Calculated properties

With GGA-PBEsol, we obtain for Ba3Rh3CuIr2Sn6 (F222) (remark: doubtful: it relaxed to a cell whose proportions differ from the given one's by over 8%) a cell volume per atom of 23.5 A^3/atom.
Calculations on Ni3AgAl4 (R3m) with r²SCAN yield a cell volume per atom of 13.9 A^3/atom.
Experiment gives BaF2 (Fm-3m) a volume of 19.86 Å³/atom (diffraction). With GGA-PBEsol, we obtain for cubic BaF2 (Fm-3m) a cell volume per atom of 19.3 A^3/atom.
With GGA-PBEsol, we obtain for Cu6Ru6NbIr3 (P3m1) a cell volume per atom of 13.1 A^3/atom.
Calculations on CoNiGe (P-62m) with PET-OMat-S (machine-learned potential) yield a cell volume per atom of 11.9 A^3/atom.
With GGA-PBEsol, we obtain for RbLiPbCl6 (P312) a cell volume per atom of 30.4 A^3/atom.
With r²SCAN, we obtain for BaCaMo2O8 (I-4) a cell volume per atom of 14.9 A^3/atom.
Calculations on OsBiSe (P21/c) with HISS yield a cell volume per atom of 20.7 A^3/atom.